DFT results

As measured, Ni0.75Pd0.25 (alloy, Fm-3m) has a saturation moment per atom of 0.59 μB.
Task: estimate the DFT (PBEsol) result for L12 Ni3Pd.
Answer: net moment 0.6 μB per atom

Task: estimate the DFT (PBE) result for Ni3Pt5GeSi7 (space group Pm, monoclinic).
Answer: volume 14 Å³ per atom

Q: What does HSE06@PBE give for a nanosheet of HfSSe (space group P3m1, trigonal) (3L)?
A: The calculated band gap is 1.4 eV.

Q: What does DFT (PBE) give for a neutral vacant Zn site in Mg2ZnO3 (space group Immm, orthorhombic) (30-atom host supercell)?
A: The mean outward shift of the defect site's first shell of neighbours is 0.117 Å and the largest shift of a host atom is 0.153 Å.

Q: What does DFT (PBE) give for NbAs2(010) surface (space group C2/m, monoclinic) (thickness t = 5.1 Å)?
A: The surface energy is 1.6 J/m².

Task: estimate the DFT (PBE) result for a neutral vacant In site in MgInAlO4 (space group R3m, rhombohedral) (28-atom host supercell).
Answer: net spin moment of the cell 3 μB and largest spin moment on one atom 0.508 μB

Task: estimate the DFT (PBE) result for HfTa3Se5O3 (space group Pmm2, orthorhombic).
Answer: density of states within about 0.4 eV of the Fermi level 0.287 states/eV per atom

Task: estimate the r2SCAN+D4 result for a neutral N vacancy in InAlN2 (space group I-42d) (32-atom cell) (remark: doubtful).
Answer: net spin moment of the cell 0.375 μB and largest spin moment on one atom 0.023 μB

Task: estimate the HSE06 hybrid DFT result for a neutral vacant O site (site 1 of 6) in SnSiGeO6 (space group P1, triclinic) (27-atom host supercell).
Answer: calculated widest gap near the Fermi level 4.488 eV and calculated gap between filled and empty levels 4.488 eV

Task: estimate the DFT (PBEsol) result for Se-site Bi in MnSe (space group R-3m, rhombohedral) (1 of 14 replaced).
Answer: lattice constant a 3.758 Å, lattice constant c 9.211 Å, mean distance from the doped site to its 6 nearest neighbours 2.840 Å and change in volume per atom 1.083 %

Q: What does revTPSS give for Sb-site As in B3 AlSb (1 of 16 replaced) (remark: doubtful: it includes the strain energy of another functional's geometry)?
A: The substitution energy is -0.6 eV.

Task: estimate the TPSS result for Sr2TiRuO6 (space group P4/mmm).
Answer: density of states within about 0.4 eV of the Fermi level 0.371 states/eV per atom

Task: estimate the DFT-LDA result for NaBiTe2 (space group R3m, rhombohedral).
Answer: calculated band gap 0.8 eV

Task: estimate the AM05 result for a (010)-cut slab of TiSi (≈8-Å-thick layer).
Answer: calculated band gap 0.0 eV

Q: What does SevenNet-l3i5 (machine-learned potential) give for Ca4MgPb3Ge4 (space group P-43m, cubic)?
A: The volume is 29 Å³ per atom.

When GaAs (F-43m) is measured, a = 5.653 Å (zincblende, table headed low temperature) and the density is 5.32 g/cm³ (zincblende, 300 K).
Task: estimate the DFT (PBE) result for zinc-blende GaAs (space group F-43m, cubic).
Answer: lattice constant a 5.750 Å, density 5.053 g/cm³, mean distance to the nearest neighbour 2.490 Å and mean distance from Ga to its 4 nearest neighbours 2.490 Å

Q: What does DFT (PBEsol) give for the (10-10) surface of Pd2As (space group P-62m) (11.6 Å film)?
A: The work function is 4.9 eV.

Task: estimate the DFT (PBEsol) result for W4Ag(110) surface (space group I4/mmm, tetragonal) (thickness t = 4.6 Å).
Answer: mean distance to the nearest neighbour 2.520 Å, distance between the film's outermost nuclei 3.113 Å and shortest distance between two atoms 2.431 Å

Q: What does DFT (PBE) give for HfSiO4 (space group Cmmm, orthorhombic)?
A: The lattice constant a is 6.405 Å, the lattice constant b is 6.589 Å and the lattice constant c is 2.983 Å.

Q: What does DFT (PBE) give for δ′-Ti2N(001) surface (thickness t = 6.7 Å)?
A: The density of states within about 0.2 eV of the Fermi level is 0.710 states/eV per atom.

Q: What does DFT (PBEsol) give for C substituting for N (site 2 of 3) in Sc3InN4 (space group Fmmm) (1 in 16) (remark: doubtful: it includes the strain energy of another functional's geometry)?
A: The substitution energy is 4.2 eV.

Task: estimate the PBE+D3(BJ) result for SnGeSe4 (space group C2/m).
Answer: mean spacing of the layers 5.944 Å

Q: What does PBE+D3(BJ) give for Zn6Se3Te2S (space group P1)?
A: The mean electron mass is 0.08 electron masses.

Q: What does SCAN give for Zn4Te2SeS (space group P-42m, tetragonal)?
A: The energy of formation is -0.6 eV per atom.